Relaxed structures from a DFT study of Fe on Ge's site in GeO2 (P42/mnm)

They can include metastable forms and reference structures, such as a clean host or a free molecule. Learned potentials proposed many of the starting structures, and made any amorphous part.

A periodic cell (FeGe31O64, charge -1, atomic moments summing to 4.9 μB), relaxed in r2SCAN with forces of up to 0.13 eV/Å left:
96
Lattice="0 8.8233 -5.7402 8.8233 0 -5.7402 -8.8233 0 -5.7402" pbc="T T T"
O 0.878 7.939 -15.713
O -1.362 7.47 -14.345
O 0.847 3.557 -12.917
O -0.868 5.273 -12.913
Ge -2.214 6.619 -12.916
Ge 2.198 6.618 -12.913
O -3.56 7.965 -12.913
O 0.852 7.965 -12.906
O 5.26 7.97 -12.917
O 1.385 1.395 -11.48
O -1.359 3.07 -11.48
O 3.078 3.087 -11.48
Ge -0.012 4.406 -11.48
Ge 4.404 4.413 -11.48
O 5.73 5.74 -11.48
O -3.073 5.76 -11.48
O 1.34 5.756 -11.48
O 7.423 7.432 -11.48
O -5.763 7.473 -11.48
O -1.357 7.476 -11.48
O 3.061 7.476 -11.48
Ge -4.427 8.822 -11.48
Ge 2.202 2.211 -10.051
Ge 6.606 6.615 -10.051
O 0.852 7.965 -10.053
O -0.894 0.887 -9.973
Ge -2.203 2.197 -10.037
O -3.56 3.554 -10.046
O 0.847 3.557 -10.043
O 5.262 3.555 -10.042
O -5.28 5.273 -10.046
O -0.868 5.273 -10.046
O 3.545 5.272 -10.042
Ge -6.637 6.63 -10.037
Ge -2.214 6.618 -10.043
Ge 2.198 6.618 -10.046
O -3.56 7.965 -10.047
O 5.26 7.969 -10.043
Ge -0.008 0.002 -8.615
Ge 4.404 0.001 -8.61
O -3.095 1.363 -8.599
O 1.346 1.356 -8.605
O 5.728 1.363 -8.621
O -5.764 3.068 -8.609
O -1.369 3.088 -8.598
O 3.059 3.068 -8.61
O 7.454 3.088 -8.621
Ge -4.42 4.413 -8.611
Ge -0.008 4.413 -8.61
Ge 4.403 4.413 -8.608
Ge 8.816 4.413 -8.61
O -7.47 5.738 -8.598
O 1.353 5.738 -8.621
O -3.075 5.758 -8.608
O 5.748 5.758 -8.61
O -5.744 7.463 -8.598
O -1.362 7.471 -8.614
O 3.079 7.463 -8.621
O -5.276 0.857 -7.177
O -0.868 0.861 -7.166
O 3.543 0.86 -7.173
Ge -6.622 2.211 -7.168
Ge -2.215 2.208 -7.173
Ge 2.197 2.207 -7.177
Ge 6.62 2.197 -7.182
O -3.561 3.554 -7.177
O 0.851 3.553 -7.173
O 5.263 3.554 -7.174
O -5.279 5.272 -7.177
O -0.863 5.269 -7.177
O 3.544 5.272 -7.174
Ge -2.217 6.615 -7.168
Ge 2.187 6.63 -7.182
O 0.878 7.939 -7.247
Ge -0.008 0.001 -5.74
Ge 4.41 0.005 -5.74
Fe 8.816 0.002 -5.74
O -3.077 1.35 -5.74
O 1.341 1.351 -5.74
O 5.747 1.353 -5.74
O -1.357 3.07 -5.74
O 3.057 3.066 -5.74
Ge -0.005 4.42 -5.74
Ge 4.404 4.413 -5.739
O 1.343 5.756 -5.74
O -5.276 0.857 -4.302
O -0.868 0.861 -4.313
O 3.543 0.86 -4.307
Ge -2.215 2.208 -4.307
Ge 2.197 2.207 -4.303
O 0.851 3.553 -4.306
O -0.864 5.269 -4.302
Ge -0.008 0.001 -2.864
Ge 4.404 0.001 -2.87
O 1.346 1.356 -2.874
O -0.894 0.887 -1.506

A periodic cell (FeGe31O64, charge +1, atomic moments summing to 2.9 μB), relaxed in r2SCAN:
96
Lattice="0 8.8233 -5.7402 8.8233 0 -5.7402 -8.8233 0 -5.7402" pbc="T T T"
O 0.847 7.976 -15.821
O 1.34 5.773 -14.36
O -1.34 7.485 -14.359
O 3.051 7.484 -14.36
O 0.859 3.552 -12.916
O -0.858 5.273 -12.918
Ge -2.206 6.619 -12.913
Ge 2.203 6.621 -12.917
O -3.552 7.967 -12.918
O 0.857 7.966 -12.919
O 5.272 7.965 -12.916
O -1.351 3.069 -11.482
Ge 0.002 4.418 -11.482
O -3.065 5.76 -11.482
O 1.347 5.762 -11.482
O -5.756 7.474 -11.482
O -1.346 7.479 -11.482
O 3.062 7.476 -11.482
Ge 4.406 8.821 -11.482
O -0.848 0.849 -10.082
Ge -2.228 2.228 -10.054
Ge -6.597 6.598 -10.054
Ge -2.206 6.619 -10.05
Ge 2.206 2.208 -10.039
O -3.559 3.559 -10.044
O 0.858 3.551 -10.047
O 5.27 3.554 -10.049
O -5.266 5.267 -10.045
O -0.858 5.273 -10.045
O 3.553 5.271 -10.049
Ge 2.203 6.621 -10.047
Ge 6.616 6.618 -10.039
O -3.552 7.967 -10.045
O 0.857 7.966 -10.044
O 5.272 7.965 -10.047
Ge 0 0.001 -8.602
O -3.052 1.342 -8.62
O 1.339 1.34 -8.619
O -5.762 3.063 -8.613
O -1.342 3.053 -8.62
O 3.061 3.063 -8.61
Ge -4.412 4.413 -8.608
Ge -0.001 4.413 -8.611
Ge 4.411 4.413 -8.615
O -3.062 5.762 -8.613
O 1.341 5.772 -8.603
O 5.761 5.763 -8.61
O -1.34 7.485 -8.604
O 3.051 7.484 -8.603
O -5.273 0.86 -7.176
O -0.859 0.859 -7.179
O 3.551 0.858 -7.178
Ge -6.617 2.208 -7.184
Ge -2.204 2.204 -7.177
Ge 2.205 2.206 -7.173
Ge 6.596 2.228 -7.17
O -3.554 3.554 -7.175
O 0.857 3.552 -7.178
O 5.265 3.559 -7.179
O -5.271 5.271 -7.174
O -0.859 5.274 -7.176
O 3.558 5.266 -7.179
Ge -2.207 6.618 -7.184
Ge 2.227 6.597 -7.17
O 0.847 7.976 -7.142
Ge -4.407 0.004 -5.742
Ge -0.001 0.001 -5.742
O -7.494 1.33 -5.742
O -3.063 1.349 -5.742
O 1.345 1.347 -5.742
O 5.755 1.351 -5.742
O -5.772 3.053 -5.742
O -1.349 3.064 -5.742
O 3.064 3.066 -5.742
Ge -4.412 4.413 -5.742
Ge -0.004 4.408 -5.742
Ge 4.411 4.413 -5.742
O -3.052 5.772 -5.742
O 1.35 5.757 -5.742
O -1.33 7.495 -5.741
O -5.273 0.86 -4.307
O -0.859 0.859 -4.305
O 3.551 0.858 -4.305
Ge -2.204 2.204 -4.307
Ge 2.205 2.206 -4.31
O 0.857 3.553 -4.305
O -0.86 5.273 -4.307
Ge -4.412 0.001 -2.872
Ge -0.001 0.001 -2.881
Ge 4.411 0.001 -2.871
O -3.053 1.342 -2.863
O 1.339 1.341 -2.864
O -1.341 3.053 -2.863
Ge 0 4.413 -2.871
O -0.849 0.85 -1.402
Fe 0 0.001 -0.001

A periodic cell (FeGe77O156, atomic moments summing to 1.9 μB), relaxed in r2SCAN:
234
Lattice="0 13.235 2.8701 -13.235 0 2.8701 8.8233 4.4117 11.4803" pbc="T T T"
Fe 0 0 0.001
O -5.27 0.857 1.436
O -0.851 0.851 1.43
Ge -2.2 2.2 1.432
O -0.857 5.27 1.436
O -11.906 1.329 2.87
O -7.477 1.346 2.87
O -3.06 1.344 2.87
O 1.349 1.348 2.873
O -10.183 3.053 2.87
O -5.759 3.064 2.87
O -1.344 3.06 2.87
Ge -8.827 4.408 2.87
Ge -4.41 4.41 2.869
Ge -0.001 4.41 2.871
O -7.477 5.758 2.87
O -3.064 5.76 2.87
O 1.347 5.758 2.87
O -5.758 7.477 2.871
O -1.346 7.478 2.87
Ge -4.408 8.827 2.871
Ge 0.002 8.824 2.87
O -3.053 10.182 2.87
O -1.329 11.906 2.871
O -9.685 0.857 4.304
Ge -11.037 2.198 4.307
Ge -6.617 2.205 4.304
Ge -2.204 2.204 4.306
Ge 2.207 2.206 4.307
O -12.379 3.55 4.304
O -7.969 3.55 4.304
O -3.552 3.552 4.305
O 0.86 3.553 4.306
O -9.685 5.266 4.303
O -5.27 5.27 4.304
O -0.859 5.269 4.305
Ge -11.03 6.617 4.305
Ge -6.619 6.618 4.305
Ge -2.205 6.618 4.304
Ge 2.206 6.617 4.305
O -7.967 7.966 4.306
O -3.55 7.969 4.304
O 0.858 7.965 4.306
O -9.685 9.685 4.305
O -5.267 9.685 4.304
O -0.856 9.685 4.304
Ge -6.618 11.03 4.305
Ge -2.198 11.036 4.308
O -3.55 12.378 4.305
O 0.852 12.383 4.299
O -10.173 3.062 5.738
O -5.76 3.065 5.739
O -1.347 3.064 5.741
O 3.065 3.065 5.742
Ge -8.825 4.411 5.739
Ge -4.412 4.412 5.74
Ge 0 4.412 5.741
O -7.477 5.758 5.739
O -3.064 5.76 5.739
O 1.348 5.759 5.74
O -10.172 7.475 5.74
O -5.759 7.477 5.739
O -1.347 7.477 5.739
O 3.064 7.476 5.74
Ge -8.827 8.827 5.741
Ge -4.411 8.824 5.739
Ge 0 8.824 5.741
O -11.886 10.169 5.74
O -7.475 10.172 5.74
O -3.063 10.172 5.739
O 1.344 10.174 5.74
O -10.169 11.887 5.74
O -5.759 11.888 5.74
O -1.348 11.887 5.743
Ge -8.824 13.233 5.74
Ge -4.411 13.235 5.741
Ge 0.001 13.235 5.734
Ge -6.618 2.206 7.175
Ge -2.206 2.206 7.175
O -7.966 3.553 7.174
O -3.553 3.553 7.175
O 0.859 3.553 7.176
O 5.269 3.553 7.175
O -9.683 5.269 7.174
O -5.27 5.271 7.174
O -0.858 5.271 7.175
O 3.554 5.271 7.175
Ge -6.618 6.618 7.174
Ge -2.206 6.618 7.174
Ge 2.206 6.618 7.176
O -7.966 7.966 7.175
O -3.553 7.966 7.174
O 0.859 7.966 7.176
O -9.684 9.684 7.177
O -5.269 9.683 7.174
O -0.859 9.681 7.176
O 3.553 9.683 7.176
Ge -11.035 11.035 7.172
Ge -6.617 11.03 7.176
Ge -2.206 11.028 7.178
Ge 2.204 11.031 7.176
O -7.965 12.378 7.176
O -3.554 12.376 7.176
O 0.858 12.377 7.176
O -5.269 14.094 7.176
O -0.857 14.092 7.176
O -5.76 3.064 8.61
O -1.347 3.065 8.61
O 3.065 3.064 8.612
Ge -8.823 4.413 8.61
Ge -4.412 4.412 8.61
Ge 0 4.412 8.61
Ge 4.412 4.412 8.61
O -7.476 5.759 8.61
O -3.064 5.76 8.609
O 1.347 5.759 8.61
O 5.763 5.755 8.611
O -5.759 7.476 8.609
O -1.347 7.477 8.609
O 3.064 7.476 8.611
Ge -8.825 8.824 8.61
Ge -4.413 8.823 8.61
Ge 0.001 8.824 8.611
Ge 4.413 8.823 8.611
O -7.476 10.171 8.611
O -3.065 10.17 8.612
O 1.348 10.171 8.612
O -10.174 11.891 8.61
O -5.759 11.888 8.611
O -1.348 11.887 8.612
O 3.064 11.888 8.611
Ge -8.824 13.235 8.611
Ge -4.412 13.235 8.611
Ge 0 13.235 8.611
Ge 4.411 13.234 8.611
O -7.477 14.583 8.609
O -3.064 14.582 8.611
O 1.348 14.582 8.611
O -3.554 3.554 10.045
O 0.857 3.553 10.045
O -5.27 5.27 10.044
O -0.858 5.271 10.045
O 3.553 5.269 10.045
Ge -6.616 6.616 10.045
Ge -2.205 6.618 10.043
Ge 2.206 6.617 10.045
Ge 6.623 6.612 10.049
O -7.964 7.964 10.045
O -3.553 7.965 10.045
O 0.858 7.964 10.047
O 5.272 7.962 10.045
O -5.271 9.681 10.045
O -0.859 9.681 10.047
O 3.554 9.681 10.047
Ge -6.617 11.029 10.046
Ge -2.206 11.028 10.047
Ge 2.207 11.029 10.047
O -7.966 12.376 10.046
O -3.553 12.376 10.046
O 0.859 12.376 10.047
O 5.271 12.377 10.047
O -9.681 14.094 10.046
O -5.271 14.094 10.045
O -0.859 14.093 10.046
O 3.554 14.094 10.047
Ge 2.206 15.44 10.046
Ge -4.413 4.412 11.486
Ge -0.001 4.411 11.479
Ge 4.412 4.413 11.481
O -3.064 5.76 11.478
O 1.347 5.759 11.481
O 5.757 5.76 11.481
O -5.756 7.472 11.481
O -1.349 7.475 11.482
O 3.064 7.475 11.481
O 7.475 7.478 11.481
Ge -4.412 8.823 11.48
Ge 0 8.822 11.481
Ge 4.415 8.82 11.48
O -7.475 10.171 11.481
O -3.064 10.17 11.482
O 1.347 10.17 11.482
O 5.76 10.171 11.481
O -5.759 11.888 11.481
O -1.347 11.886 11.482
O 3.066 11.888 11.482
Ge -4.412 13.235 11.481
Ge 0 13.235 11.481
Ge 4.413 13.236 11.482
O -7.477 14.582 11.479
O -3.065 14.582 11.48
O 1.348 14.582 11.482
O 5.761 14.584 11.483
O -5.263 5.263 12.922
O -0.861 5.269 12.916
Ge -2.214 6.61 12.912
Ge 2.206 6.617 12.916
O -3.555 7.962 12.917
O 0.855 7.961 12.917
O 5.273 7.962 12.916
O -5.269 9.682 12.915
O -0.862 9.678 12.917
O 3.555 9.681 12.915
Ge -6.617 11.029 12.916
Ge -2.207 11.029 12.917
Ge 2.207 11.029 12.917
Ge 6.618 11.029 12.916
O -3.553 12.377 12.916
O 0.858 12.377 12.917
O 5.273 12.38 12.918
O -5.271 14.093 12.915
O -0.86 14.094 12.916
O 3.557 14.097 12.917
O 7.967 14.097 12.917
Ge -6.619 15.44 12.914
Ge -2.207 15.443 12.915
Ge 2.206 15.441 12.917
Ge 6.625 15.449 12.913
O 5.273 16.79 12.917
Ge -4.411 13.236 14.35
O -5.76 16.299 14.348
Ge -4.414 8.823 14.351
O -3.065 10.169 14.351
O -5.759 11.889 14.351
O -1.348 11.887 14.351
Ge -0.002 13.236 14.352
O -3.068 14.586 14.351
O 1.348 14.583 14.351
O -1.352 16.303 14.351
O 3.065 16.3 14.351
O -3.555 12.376 15.785
Ge -2.212 15.447 15.789
O -3.561 16.796 15.791
O 0.858 16.789 15.785

A periodic cell (FeGe77O156, charge -1, atomic moments summing to 4.8 μB), relaxed in r2SCAN:
234
Lattice="0 13.235 2.8701 -13.235 0 2.8701 8.8233 4.4117 11.4803" pbc="T T T"
Fe 0 0 0
O -5.274 0.858 1.435
Ge -2.19 2.191 1.444
O -0.858 5.275 1.435
O -0.882 0.883 1.506
O -7.477 1.349 2.871
O -11.841 1.394 2.87
O -3.089 1.363 2.886
O 1.357 1.357 2.874
O -10.143 3.092 2.87
O -5.758 3.064 2.872
O -1.363 3.089 2.886
Ge -8.817 4.418 2.87
Ge -4.408 4.408 2.87
Ge -0.004 4.413 2.872
O -7.474 5.762 2.87
O -3.063 5.759 2.872
O 1.348 5.759 2.871
O -5.761 7.474 2.87
O -1.349 7.478 2.871
Ge -4.417 8.818 2.87
Ge 0.004 8.83 2.87
O -3.092 10.143 2.87
O -1.394 11.841 2.871
O -9.671 0.86 4.311
Ge -11.022 2.213 4.298
Ge -6.619 2.206 4.307
Ge -2.204 2.204 4.309
Ge 2.206 2.206 4.301
O -12.375 3.564 4.311
O -7.955 3.562 4.309
O -3.555 3.556 4.311
O 0.859 3.557 4.308
O -9.674 5.281 4.308
O -5.272 5.272 4.305
O -0.856 5.278 4.31
Ge -11.03 6.618 4.305
Ge -6.62 6.62 4.307
Ge -2.206 6.62 4.307
Ge 2.204 6.62 4.304
O -7.968 7.967 4.306
O -3.562 7.955 4.309
O 0.857 7.961 4.306
O -9.685 9.685 4.302
O -5.281 9.675 4.308
O -0.86 9.671 4.311
Ge -6.618 11.03 4.305
Ge -2.213 11.022 4.299
O -3.564 12.376 4.311
O 0.883 12.352 4.376
O -10.165 3.07 5.74
O -5.759 3.064 5.743
O -1.347 3.067 5.744
O 3.065 3.065 5.738
Ge -8.824 4.413 5.74
Ge -4.413 4.414 5.741
Ge 0.001 4.413 5.741
O -7.477 5.761 5.741
O -3.064 5.759 5.743
O 1.348 5.76 5.74
O -10.172 7.479 5.741
O -5.761 7.477 5.741
O -1.348 7.476 5.744
O 3.063 7.476 5.741
Ge -8.832 8.832 5.74
Ge -4.414 8.824 5.741
Ge 0.004 8.823 5.742
O -11.887 10.17 5.74
O -7.479 10.173 5.741
O -3.07 10.165 5.741
O -10.169 11.887 5.739
O -5.759 11.887 5.742
O -1.356 11.878 5.745
Ge -8.83 13.232 5.74
Ge -4.413 13.239 5.743
Ge 0.001 13.235 5.735
O 1.363 10.147 5.755
Ge -6.618 2.207 7.178
Ge -2.206 2.206 7.175
O -7.964 3.555 7.176
O -3.554 3.554 7.174
O 0.86 3.554 7.174
O 5.267 3.553 7.173
O -9.682 5.273 7.175
O -5.272 5.272 7.173
O -0.857 5.272 7.176
O 3.546 5.267 7.171
Ge -6.621 6.621 7.176
Ge -2.206 6.619 7.178
Ge 2.205 6.617 7.175
O -7.969 7.969 7.174
O -3.555 7.964 7.176
O 0.856 7.958 7.18
O -9.686 9.686 7.177
O -5.273 9.683 7.176
O -0.859 9.678 7.178
O 3.555 9.68 7.182
Ge -11.044 11.044 7.183
Ge -6.62 11.032 7.175
Ge -2.206 11.029 7.172
Ge 2.205 11.03 7.178
O -7.961 12.378 7.176
O -3.557 12.376 7.178
O 0.859 12.376 7.188
O -5.278 14.091 7.18
O -0.858 14.093 7.187
O -5.76 3.064 8.61
O -1.344 3.064 8.606
O 3.065 3.063 8.606
Ge -8.824 4.413 8.609
Ge -4.412 4.413 8.609
Ge 0.001 4.412 8.609
Ge 4.411 4.415 8.608
O -7.479 5.761 8.607
O -3.063 5.76 8.609
O 1.348 5.759 8.61
O 5.735 5.775 8.595
O -5.761 7.479 8.606
O -1.347 7.477 8.612
O 3.065 7.475 8.61
Ge -8.828 8.828 8.61
Ge -4.412 8.825 8.609
Ge 0.001 8.822 8.612
Ge 4.417 8.819 8.611
O -7.476 10.172 8.611
O -3.065 10.17 8.608
O 1.349 10.168 8.614
O -10.146 11.872 8.626
O -5.76 11.888 8.611
O -1.348 11.887 8.612
O 3.068 11.886 8.614
Ge -8.823 13.232 8.613
Ge -4.413 13.235 8.611
Ge 0 13.234 8.612
Ge 4.412 13.235 8.611
O -7.476 14.584 8.614
O -3.067 14.583 8.614
O 1.349 14.583 8.611
O -3.553 3.554 10.033
O 0.866 3.556 10.04
O -5.27 5.271 10.033
O -0.854 5.271 10.043
O 3.55 5.269 10.045
Ge -6.617 6.617 10.043
Ge -2.206 6.618 10.049
Ge 2.208 6.615 10.046
Ge 6.633 6.603 10.038
O -7.967 7.967 10.039
O -3.553 7.969 10.042
O 0.862 7.965 10.045
O 5.274 7.961 10.044
O -5.267 9.689 10.041
O -0.856 9.683 10.045
O 3.558 9.678 10.047
Ge -6.617 11.03 10.045
Ge -2.205 11.028 10.043
Ge 2.21 11.026 10.045
O -7.958 12.38 10.05
O -3.554 12.375 10.045
O 0.861 12.374 10.047
O 5.271 12.374 10.045
O -9.678 14.094 10.048
O -5.271 14.093 10.046
O -0.858 14.093 10.047
O 3.553 14.092 10.045
Ge 2.207 15.441 10.042
Ge -4.412 4.412 11.485
Ge 0.002 4.408 11.478
Ge 4.419 4.415 11.481
O -3.055 5.769 11.476
O 1.348 5.76 11.479
O 5.758 5.76 11.481
O -5.775 7.5 11.465
O -1.341 7.482 11.479
O 3.067 7.474 11.48
O 7.475 7.477 11.481
Ge -4.415 8.824 11.478
Ge 0.002 8.823 11.48
Ge 4.42 8.815 11.481
O -7.474 10.171 11.48
O -3.063 10.171 11.477
O 1.35 10.17 11.479
O 5.761 10.168 11.48
O -5.759 11.887 11.48
O -1.348 11.888 11.478
O 3.065 11.886 11.479
Ge -4.412 13.234 11.48
Ge 0.002 13.233 11.48
Ge 4.413 13.234 11.48
O -7.477 14.582 11.483
O -3.064 14.58 11.477
O 1.347 14.583 11.478
O 5.754 14.577 11.48
O -5.295 5.295 12.845
O -0.847 5.271 12.909
Ge -2.198 6.625 12.922
Ge 2.207 6.617 12.916
O -3.552 7.976 12.91
O 0.87 7.972 12.913
O 5.274 7.962 12.918
O -5.269 9.686 12.915
O -0.85 9.691 12.911
O 3.556 9.68 12.915
Ge -6.615 11.027 12.916
Ge -2.206 11.027 12.914
Ge 2.209 11.027 12.914
Ge 6.619 11.029 12.916
O -3.555 12.369 12.911
O 0.86 12.375 12.916
O 5.263 12.366 12.913
O -5.271 14.09 12.913
O -0.856 14.091 12.909
O 3.544 14.085 12.912
O 7.964 14.082 12.91
Ge -6.617 15.441 12.919
Ge -2.207 15.443 12.912
Ge 2.208 15.441 12.914
Ge 6.611 15.434 12.923
O 5.259 16.787 12.91
O -3.063 10.169 14.349
O -5.76 11.888 14.35
O -1.348 11.888 14.349
Ge -4.407 13.234 14.348
O -3.048 14.558 14.334
O 1.347 14.583 14.349
O -5.768 16.29 14.346
O -1.323 16.284 14.334
O 3.066 16.298 14.349
Ge -4.415 8.817 14.351
Ge -0.003 13.239 14.35
O -3.529 16.764 15.715
O -3.553 12.372 15.785
Ge -2.221 15.456 15.776
O 0.863 16.788 15.785

A periodic cell (FeGe31O64, charge +1, net moment 3 μB), relaxed in HSE06 with forces of up to 0.22 eV/Å left:
96
Lattice="0 8.8233 -5.7402 8.8233 0 -5.7402 -8.8233 0 -5.7402" pbc="T T T"
O 0.838 7.986 -15.821
O 1.345 5.777 -14.361
O -1.343 7.481 -14.357
O 3.046 7.479 -14.361
O 0.854 3.555 -12.915
O -0.853 5.268 -12.919
Ge -2.206 6.619 -12.911
Ge 2.204 6.619 -12.917
O -3.557 7.972 -12.919
O 0.856 7.968 -12.916
O 5.269 7.97 -12.915
O -1.357 3.062 -11.482
Ge 0.001 4.419 -11.482
O -3.062 5.763 -11.482
O 1.353 5.765 -11.481
O -5.763 7.468 -11.482
O -1.35 7.475 -11.482
O 3.059 7.471 -11.482
O -0.838 0.839 -10.081
Ge -2.232 2.233 -10.052
Ge -6.592 6.593 -10.053
Ge -2.206 6.62 -10.053
Ge 2.208 2.209 -10.031
O -3.564 3.564 -10.045
O 0.853 3.554 -10.049
O 5.263 3.56 -10.049
O -5.261 5.261 -10.045
O -0.853 5.268 -10.044
O 3.559 5.265 -10.05
Ge 2.205 6.619 -10.046
Ge 6.615 6.616 -10.031
O -3.557 7.972 -10.044
O 0.856 7.968 -10.047
O 5.269 7.97 -10.048
Ge 0 0.001 -8.591
O -3.048 1.346 -8.621
O 1.343 1.344 -8.617
O -1.346 3.048 -8.62
O -5.766 3.059 -8.617
O 3.057 3.059 -8.606
Ge -4.412 4.413 -8.607
Ge -0.001 4.413 -8.612
Ge 4.411 4.413 -8.616
O -3.058 5.766 -8.617
O 1.345 5.777 -8.603
O 5.765 5.766 -8.606
O -1.344 7.481 -8.607
O 3.047 7.479 -8.603
O -5.27 0.855 -7.175
O -0.857 0.857 -7.176
O 3.556 0.853 -7.179
Ge -6.616 2.209 -7.193
Ge -2.206 2.206 -7.177
Ge 2.204 2.206 -7.171
Ge 6.591 2.232 -7.171
O -3.56 3.56 -7.174
O 0.851 3.557 -7.179
O 5.26 3.564 -7.178
O -5.265 5.265 -7.174
O -0.854 5.271 -7.175
O 3.563 5.261 -7.178
Ge -2.209 6.616 -7.192
Ge 2.231 6.593 -7.171
O 0.837 7.986 -7.142
Ge -4.406 0.003 -5.742
Ge -0.001 0.001 -5.742
Ge 4.405 -0.001 -5.741
O -7.493 1.332 -5.742
O -3.06 1.354 -5.741
O 1.349 1.35 -5.742
O 5.762 1.357 -5.742
O -5.783 3.042 -5.742
O -1.354 3.061 -5.742
O 3.061 3.062 -5.742
Ge -4.412 4.413 -5.742
Ge -0.002 4.407 -5.742
Ge 4.411 4.413 -5.742
O -3.042 5.783 -5.742
O 1.355 5.764 -5.742
O -1.332 7.493 -5.742
O -5.27 0.855 -4.309
O -0.857 0.857 -4.308
O 3.556 0.853 -4.304
Ge -2.206 2.206 -4.306
Ge 2.204 2.206 -4.312
O 0.852 3.557 -4.304
O -0.855 5.27 -4.309
Ge -4.412 0.001 -2.872
Ge -0.001 0.001 -2.893
Ge 4.411 0.001 -2.872
O -3.048 1.346 -2.863
O 1.342 1.344 -2.866
O -1.346 3.048 -2.862
Ge 0 4.413 -2.872
O -0.839 0.84 -1.403
Fe -0.001 0.001 -0.001

A periodic cell (FeGe31O64, net moment 2 μB), relaxed in HSE06 with forces of up to 0.17 eV/Å left:
96
Lattice="0 8.8233 -5.7402 8.8233 0 -5.7402 -8.8233 0 -5.7402" pbc="T T T"
O 0.846 7.977 -15.792
O 1.349 5.766 -14.351
O -1.354 7.471 -14.35
O 3.057 7.475 -14.351
O 0.852 3.555 -12.917
O -0.854 5.266 -12.917
Ge -2.208 6.617 -12.915
Ge 2.202 6.622 -12.917
O -3.56 7.97 -12.916
O 0.852 7.972 -12.917
O 5.268 7.972 -12.917
O -1.355 3.062 -11.482
Ge -0.001 4.411 -11.482
O -3.061 5.763 -11.481
O 1.352 5.764 -11.482
O -5.764 7.471 -11.482
O -1.354 7.472 -11.482
O 3.059 7.472 -11.482
O -0.847 0.848 -10.052
Ge -2.2 2.2 -10.048
Ge 2.197 2.199 -10.047
O -3.557 3.557 -10.046
O 0.851 3.554 -10.047
O 5.264 3.559 -10.05
O -5.268 5.268 -10.046
O -0.855 5.266 -10.047
O 3.558 5.266 -10.05
Ge -6.625 6.625 -10.048
Ge -2.207 6.617 -10.048
Ge 2.202 6.622 -10.045
Ge 6.625 6.627 -10.047
O -3.56 7.97 -10.047
O 0.852 7.971 -10.046
O 5.269 7.972 -10.047
Ge 0 0.001 -8.619
O -3.059 1.35 -8.611
O 1.353 1.354 -8.61
O -5.766 3.059 -8.609
O -1.351 3.06 -8.611
O 3.057 3.059 -8.615
Ge -4.412 4.413 -8.613
Ge -0.001 4.413 -8.612
Ge 4.411 4.413 -8.61
O -3.058 5.766 -8.609
O 1.349 5.766 -8.612
O 5.765 5.766 -8.615
O -1.354 7.472 -8.613
O 3.058 7.475 -8.612
O -5.269 0.853 -7.177
O -0.853 0.854 -7.176
O 3.559 0.855 -7.177
Ge -6.626 2.199 -7.177
Ge -2.203 2.203 -7.178
Ge 2.207 2.208 -7.175
Ge 6.624 2.2 -7.176
O -3.559 3.559 -7.173
O 0.853 3.56 -7.177
O 5.267 3.557 -7.177
O -5.266 5.266 -7.174
O -0.852 5.27 -7.177
O 3.556 5.269 -7.178
Ge -2.198 6.627 -7.177
Ge 2.198 6.625 -7.176
O 0.845 7.978 -7.172
Ge -4.414 0.001 -5.741
Ge 0 0.001 -5.741
Ge 4.413 0.002 -5.742
O -7.496 1.328 -5.742
O -3.06 1.353 -5.741
O 1.352 1.354 -5.742
O 5.763 1.355 -5.742
O -5.776 3.049 -5.742
O -1.353 3.061 -5.741
O 3.06 3.062 -5.741
Ge -4.412 4.413 -5.741
Ge 0 4.415 -5.741
Ge 4.411 4.413 -5.742
O -3.048 5.776 -5.742
O 1.354 5.764 -5.742
O -1.329 7.497 -5.742
O -5.27 0.853 -4.307
O -0.853 0.854 -4.307
O 3.559 0.856 -4.307
Ge -2.203 2.204 -4.304
Ge 2.206 2.208 -4.309
O 0.854 3.56 -4.307
O -0.853 5.27 -4.307
Ge -4.412 0.001 -2.872
Ge -0.001 0.001 -2.865
Ge 4.411 0.001 -2.872
O -3.059 1.35 -2.871
O 1.353 1.354 -2.873
O -1.349 3.06 -2.871
Ge 0 4.413 -2.872
O -0.847 0.848 -1.432
Fe 0 0.001 -0.001
